DFT results

| crystal | space group | case | experiment | method | remark | result |
|---|---|---|---|---|---|---|
| ordered KCl0.8I0.2 | No. 12 | neutral point defect V_Cl (site 1 of 2), 30-atom supercell | - | r²SCAN | - | largest local spin magnetic moment μ_spin 0.010 μ_B |
| Sr2RuSnO6 | No. 87 | - | - | HSE06 | - | largest local spin magnetic moment μ_spin 1.199 μ_B |
| Na2Li4MnCl8 | No. 139 | - | - | r2SCAN+rVV10 | - | largest local spin magnetic moment μ_spin 4.441 μ_B; mixing enthalpy with respect to Fm-3m Na6MnCl8 and Fm-3m Li6MnCl8 24.48 meV/atom |
| H2FeSO5 | No. 15 | - | - | GGA-PBE | - | largest local spin magnetic moment μ_spin 3.773 μ_B |
| zincite (ZnO) | - | point defect N_O, 5.56% N doping | - | LDA | - | largest local spin magnetic moment μ_spin 0.357 μ_B |
| HfVO4 | P21 | (100) surface, 9.6 Å film | - | GGA-PBEsol | - | largest local spin magnetic moment μ_spin 0.993 μ_B |
| AgCrSe2(11-20) surface | No. 160 | thickness t = 5.6 Å | - | GGA-PBEsol | - | largest local spin magnetic moment μ_spin 3.437 μ_B |
| VSnO4(100) surface | No. 65 | thickness t = 6.5 Å | - | PW91 | - | largest local spin magnetic moment μ_spin 1.036 μ_B |
| CrFeO3 | No. 148 | - | - | r²SCAN | - | largest local spin magnetic moment μ_spin 3.766 μ_B |
| Hf3SnO8 | No. 71 | neutral point defect V_Hf (site 2 of 2), 24-atom supercell | - | GGA-PBE | - | largest local spin magnetic moment μ_spin 0.807 μ_B |
| ordered Sn0.5Si0.5O2 | No. 3 | point defect N_O (site 2 of 6), 8.33% N doping | - | GGA-PBE | doubtful | largest local spin magnetic moment μ_spin 0.541 μ_B |
| 1T-Li2MnO2(0001) surface | - | thickness t = 10.5 Å | - | GGA-PBE | - | largest local spin magnetic moment μ_spin 4.374 μ_B |
| GeSi2N4 | No. 6 | neutral point defect V_Ge (site 2 of 2), 28-atom supercell | - | GGA-PBE | doubtful | largest local spin magnetic moment μ_spin 0.571 μ_B |
| Na2FeCoF6 | No. 12 | - | - | LDA | - | largest local spin magnetic moment μ_spin 3.690 μ_B |
| MnZnS2 | Cm | - | - | GGA-PBE | - | largest local spin magnetic moment μ_spin 3.893 μ_B |
| TiWCN | P3m1 | Zr substituting for Ti, 25% Zr | - | HSE06 | - | largest local spin magnetic moment μ_spin 0.791 μ_B |
| ReAg2Cl6 | No. 148 | - | - | rev-vdW-DF2 | - | largest local spin magnetic moment μ_spin 2.260 μ_B |
| CdCl2-type CoCl2 | No. 166 | - | ordered moment = 3.1 μB (rhombohedral, for Co, neutron diffraction) | HSE06 | - | largest local spin magnetic moment μ_spin 2.689 μ_B |
| R-phase BiFeO3 | - | - | ordered moment = 3.9 μB (for Fe, give or take 0.2, including the spin that spreads onto neighbouring oxygen, at 5 K, by inelastic neutron scattering, on a single crystal) | PBEsol+U | - | largest local spin magnetic moment μ_spin 4.178 μ_B |
| MnP2GeSe6 | No. 5 | isolated sheet, 2-layer | - | LDA | - | largest local spin magnetic moment μ_spin 4.239 μ_B |
| Sr2CuTeO6 | No. 87 | - | ordered moment = 0.69 μB (tetragonal double perovskite, powder, for Cu, 1.5 K, neutron diffraction) | GGA-PBE | doubtful | largest local spin magnetic moment μ_spin 0.000 μ_B |
| O3-type NaCrS2 | No. 166 | - | ordered moment = 3 μB (O3-type layered, rhombohedral, for Cr, quoted experimental value) | WC | - | largest local spin magnetic moment μ_spin 3.096 μ_B |
| NiBr2 | No. 166 | isolated sheet, 3-layer | - | LDA (VWN) | - | largest local spin magnetic moment μ_spin 1.341 μ_B |
| ScCoRh | No. 74 | - | - | GGA-PBE | doubtful | largest local spin magnetic moment μ_spin 0.776 μ_B |
| CrGeTe2(001) surface | No. 58 | thickness t = 8.1 Å | - | HSE06 | - | largest local spin magnetic moment μ_spin 3.927 μ_B |
| Cs5RbCl6 | No. 164 | neutral point defect V_Cl (site 1 of 3), 36-atom supercell | - | GGA-PBEsol | - | largest local spin magnetic moment μ_spin 0.017 μ_B |
| VNbO4 | No. 113 | - | - | PW91+U | - | largest local spin magnetic moment μ_spin 1.786 μ_B |
| Sr6GaN5 | No. 193 | neutral point defect V_Sr, 24-atom supercell | - | GGA-PBEsol | - | largest local spin magnetic moment μ_spin 0.309 μ_B |
| CdMnBr2Cl2 | - | isolated sheet | - | GGA-PBE | - | largest local spin magnetic moment μ_spin 4.330 μ_B |
| Y2InN3 | Immm | neutral Y vacancy, 30-atom cell | - | WC | - | largest local spin magnetic moment μ_spin 0.260 μ_B |
| ordered Sn0.5Ge2.5N4 | No. 6 | neutral point defect V_Ge (site 1 of 5), 28-atom supercell | - | GGA-PBEsol | doubtful | largest local spin magnetic moment μ_spin 0.675 μ_B |
| BaSrMnSnO6 | No. 156 | - | - | PBEsol+U | - | largest local spin magnetic moment μ_spin 2.903 μ_B |